According to PBEsol with the coupling to phonons, LiLuTl₂ (Fm3̄m, no. 225) has a linear specific heat coefficient of 2.71 mJ/(mol K²).

At the r2SCANh level, NaTl(IO3)2 (R3) shows an enthalpy of formation of -0.70 eV per atom.

According to r²SCAN, Ru₂ZnB (Amm2, no. 38) has an enthalpy of formation of -0.16 eV per atom.

At the r²SCAN level, RbInSi2S6 (I4/mcm) shows an atomic volume of 29.7 Å3/atom.

According to r²SCAN, NaLaIrH₆ (F4̄3m, no. 216) has an atomic volume of 11.1 Å3/atom.

According to GGA-PBEsol, Ti₂Au (I4/mmm, no. 139) has an enthalpy of formation of -0.36 eV per atom.

At the Boltzmann equation in r2SCAN level, LiRhF₄ (Cmmm, no. 65) (temperature: 300) shows a BTE-calculated mean phonon thermal conductivity κph at 300 K using the r²SCAN functional of 11.48 W m-1 K-1.

According to r²SCAN, Mn3GaB (Pm-3m) has an enthalpy of formation of -0.14 eV per atom.

According to HSE, antifluorite Na₂Se has a computed band gap Eg of 3.00 eV.

At the r²SCAN level, Cu2BeSnS4 (I-42m) shows an enthalpy of formation of -0.62 eV per atom.

At the r2SCAN+rVV10 level, Li2IrPt (R-3m) shows an atomic volume of 13.3 Å3/atom.

According to r²SCAN, BiNb₂Se₄ (R3̄m, no. 166) has an atomic volume of 23.6 Å3/atom.

According to r²SCAN, LiCaCu2Sb2 (P-3m1) has a r2SCAN plasma frequency of 3.71 eV, a r2SCAN resistivity of a square wire of width 8 nm at 300 K of 43.7 μΩ·cm, a phonon-limited resistivity at 77 K from the Ziman formula (r2SCAN) of 5.46 μΩ·cm, a relative temperature coefficient of the electron-phonon resistivity, d(ln ρ)/dT, at 300 K of 0.35 % per K, a r2SCAN Drude scattering time τ at 300 K of 12.7 fs and a resistivity anisotropy ρ_max/ρ_min (r2SCAN) of 1.8.

At the r²SCAN level, Ag₂Pb₃Bi (Fmm2, no. 42) shows an enthalpy of formation of 0.04 eV per atom.

According to r²SCAN, BaMg₃S₄ (Pm, no. 6) has an εs of 7.4.

At the r²SCAN level, K₃AlO₃ (C2/m, no. 12) shows a total magnetic moment per atom of 0.00 μB/atom.

At the GGA-PBEsol level, NaBiTe₂O₈ (C2, no. 5) shows a minimum principal strain per unit electric field along the polar axis of -1.4 pC/N, a highest piezoelectric coupling k² for thickness-shear vibration of 7.6 %, a max. clamped-film piezoelectric constant e31,f of 0.98 C m⁻² and a maximum energy harvesting figure of merit e31,f²/ε of 7.7 GPa.

According to r2SCAN+rVV10, Tc₄O₁₁F₆ (P1̄, no. 2) (gap: G0W0, wavelength: 589, thickness: 500) has a computed Kane energy at the minimum direct band gap of 0.03 eV.

At the r2SCAN+rVV10 level, AlSb shows an enthalpy of formation of -0.23 eV per atom. Experiment gives it a formation enthalpy of -50.4 kJ/mol (298 K, tabulated standard enthalpy).

According to r²SCAN, Mg₂Zn (I4/mmm, no. 139) has a ρ_calc of 3.29 g/cm^3, an energy relative to the most stable decomposition products of 41 meV atom⁻¹, a cohesive energy (E_coh) of 1.67 eV per atom and a density of states at the Fermi energy of 0.30 per eV per atom.

According to r²SCAN, ScIrSi (Pnma, no. 62) has a r.m.s. velocity on the Fermi surface of 2.93 10⁵ m/s.

At the PBE0 level, CaH₄P₂O₈ (P1̄, no. 2) shows a computed minimum direct energy gap of 8.56 eV and a ρ_calc of 2.51 g/cm^3. As measured, CaH4P2O8 (P-1) has a density of 2.58 g/cm³ (triclinic).

At the PBEsol, for the best-conducting or the mean polarisation level, Zr3P2Te (P63/mmc) (wavelength: 633, thickness: 10) (remark: above a zero of ε1 at 2.49 eV that is too damped to count) shows a first plasmon energy Ep (best-conducting or mean polarisation) of 18.40 eV.

According to r²SCAN, CaAu₂ (P6/mmm, no. 191) has a ρ_calc of 10.64 g/cm^3, an energy relative to the most stable decomposition products of 17 meV atom⁻¹, a cohesive energy (E_coh) of 3.72 eV per atom and a density of states at the Fermi energy of 0.31 per eV per atom.

According to HSE06, on the structure from r2SCAN, Mg3SbN (Pm-3m) has a high-frequency dielectric constant (HSE06) of 10.19.

At the r²SCAN level, CsBaOs4P4 (P4/mmm) shows a total magnetic moment per atom of 0.00 μB/atom.

According to r2SCAN, Reuss's bound at 300 K, Pt₂AlSbO₈ (Imm2, no. 44) has a r2SCAN Reuss-averaged bulk modulus at 300 K of 231.9 GPa.

At the r²SCAN level, La₂InGe₂ (P4/mbm, no. 127) shows an enthalpy of formation of -0.87 eV per atom.

According to r2SCAN+rVV10, cubic Na3SbSe4 (I-43m) has a lowest optical phonon frequency of 63 cm^-1, a highest Γ-point phonon frequency including LO–TO splitting of 267 cm^-1 and a ν(Na) for oscillation in unison with its own images of 124 cm^-1.

At the r2SCAN, of the electrons alone, at long wavelengths level, BeAl2Te4 (I-4) shows a birefringence of 0.002 and a refractive index of 2.687.

At the r2SCAN+rVV10 level, Ba₁₅SrTi₁₆O₄₈ (R3m, no. 160) shows a total magnetic moment per atom of 0.00 μB/atom.

According to HSE, KLiZn(N₃)₄ (I222, no. 23) has a computed band gap Eg of 5.12 eV.